First-principles data

- Ni5CuSc5Mg (Cm, No. 8): r2SCAN+rVV10 density of states within about 0.4 eV of the Fermi energy 0.622 states/eV per atom
- In2Al2PAsSb2 (Amm2, No. 38): HSE06 E_f -0.3 eV per atom
- Sc9NbGe6 (P1), middle pair: PBEsol pair binding energy (negative = bound) 0.035 eV
- Pd3Mg4 (R-3, No. 148), neutral vacancy on the Mg sublattice (next to 7 Mg and 7 Pd), 28 atoms per supercell: r2SCAN (remark: doubtful: a label or description may not fit the structure that was computed) density of states within about 0.4 eV of the Fermi energy 0.376 states/eV per atom
- Ti2Pd2InSb (Fdd2), neutral Ti interstitial, 24-atom cell: r2SCAN (remark: doubtful: the moment doesn't fit the electron count, so bands are partly filled on this k-mesh) M_tot per cell 3.889 Bohr magnetons, maximum local spin moment 1.391 Bohr magnetons
- Cd2Zn2S3Se (P2), neutral Se vacancy, 32-atom cell: DD-RSH-CAM (remark: doubtful: the k-mesh, or the interpolation on it, may be too coarse) theoretical largest eigenvalue gap in the neighborhood of the Fermi level 2.760 eV, theoretical energy gap between occupied and unoccupied states 2.760 eV
- AlBaBO3F2 (P6_3/m, No. 176), neutral vacancy on the B sublattice, 48 atoms per supercell, pure elements as reference: PBEsol formation enthalpy 11.6 eV
- K2CdCl4 (C2/m), (100) surface, 17.2 Å film: optB88-vdW ionization potential (IP) 6.3 eV
- YPt2Cu (P4/mmm), Ni substituting for Pt, 1 in 16: r2SCAN lattice parameter along the a axis 4.113 Å, c-axis length 3.919 Å, average bond length at the dopant site (12 nearest neighbors) 2.836 Å, atomic volume change ΔΩ/Ω0 -0.690 %
- AlNa3As2 (Ibam, No. 72), neutral vacancy on the Al sublattice, 48 atoms per supercell, pure elements as reference: HSE06 formation enthalpy 4.0 eV
- Pt3Mg (I4/mmm, No. 139), neutral Pt on the Mg site, Mg-rich environment, 32 atoms per supercell: SevenNet-0 (machine-learned potential) formation enthalpy 3.2 eV
- GaFeCrV (F-43m, No. 216), substitutional Li impurity at the Ga site, 1/8 substitution: TM (remark: doubtful) density of states within about 0.4 eV of the Fermi energy 0.629 states/eV per atom, electron spin polarization in an energy window around EF -78.17 %, M_tot per cell 17.95 Bohr magnetons, maximum local spin moment 2.172 Bohr magnetons
- SiGe (Pmm2, No. 25), neutral vacancy on the Si sublattice (site 4 of 5), 64 atoms per supercell: LAK (remark: doubtful: a label or description may not fit the structure that was computed) theoretical energy gap between occupied and unoccupied states 0.000 eV
- (001) CuNi2 surface (C2/c, No. 15), film thickness 4.0 Å: PBEsol density of states within about 0.2 eV of the Fermi energy 1.605 states/eV per atom, electron spin polarization in an energy window around EF -77.14 %, maximum local spin moment 0.611 Bohr magnetons
- Ti4HfC5 (R-3m, No. 166), substitutional W impurity at the Hf site, 1/4 substitution: r2SCAN+SOC density of states within about 0.4 eV of the Fermi energy 0.168 states/eV per atom
- (101) silver aluminum selenide surface (P4_2/m, No. 84), film thickness 4.3 Å: HSEsol theoretical band gap Eg 3.1 eV; vs experiment: bulk AgAlSe2 (I-42d): band gap 2.55 eV
- Nb11AsTe4 (Cm, No. 8): LDA density of states within about 0.4 eV of the Fermi energy 0.627 states/eV per atom
- Pt2GeSi2 (P-1), neutral Pt vacancy (9-fold site), 30-atom cell: r2SCAN+D3(BJ) density of states within about 0.4 eV of the Fermi energy 0.322 states/eV per atom
- Sc8Si (I4/mmm, No. 139): PBEsol mean atomic volume 22 Å^3/atom
- (11-20) Pd2ZrO6 surface (P-31m, No. 162), film thickness 10.2 Å: PBEsol surface energy per unit area 1.7 J m⁻²
- Os2SiGe (P2_1, No. 4): PBEsol polycrystalline shear modulus in the Voigt-Reuss-Hill approximation 78.65 GPa, Hill-averaged Young's modulus 210.7 GPa, max. Γ phonon freq. (computed cell) 465.0 1/cm, median ħω of optical transitions 2.483 eV, energy relative to the composition-weighted average of OsGe and OsSi in their P213 forms 12.42 meV per atom, Voigt-Reuss-Hill Poisson ratio ν_VRH 0.340
- thortveitite-type scandium pyrogermanate, substitutional Ti impurity at the Ge site, 1/6 substitution: HSE06 substitutional energy -4.4 eV
- Y2Cu2O5 (C2/m), (010) surface, 7.8 Å film: HISS theoretical band gap Eg 0.6 eV
- Rh3NiTa2 (C2, No. 5): PBEsol E_f -0.4 eV per atom